Within DFT (LDA), tetragonal LiMnAs in P4/nmm (-0.5% biaxial strain in the (100) plane) is found to have a maximum site-projected spin moment of 3.490 μB. In experiments on unstrained LiMnAs (tetragonal, antiferromagnetic, P4/nmm), the ordered moment is 3.72 μB (for Mn, 1.6 K, neutron powder diffraction).
PbFCl-type GdOCl was studied in B3LYP, where its maximum site-projected spin moment equals 6.842 μB.
Within DFT-PBEsol, tetragonal EuHCl in P4/nmm (-1% uniaxial strain along [110]) is found to have a maximum site-projected spin moment of 6.633 μB, an E_strained − E_unstrained of 0.513 meV/atom and a tension-positive uniaxial stress of -0.846 GPa.
monoclinic Mn3FeSn2F12 in C2 was studied in LDA+U, where its maximum site-projected spin moment equals 4.654 μB.